1. In4AsP3 (I-42m): r2SCAN meta-GGA bulk modulus B0 66 GPa
2. HfNb2C2 (R-3m, rhombohedral): r2SCAN meta-GGA magnetic moment 0.0 Bohr magnetons per atom
3. Sr2Sc2O5 (C2/m): r2SCAN meta-GGA ρ 4.32 g/cm³, energy above the convex hull of competing phases 92 meV atom⁻¹, cohesive energy of the solid 6.28 eV per atom
4. orthorhombic magnesium tin nitride: HSE06 hybrid DFT computed minimum direct energy gap 2.27 eV, computed band gap including spin-orbit coupling 2.27 eV [measured: MgSnN2 (alloy, Fm-3m): band gap = 2.3 eV]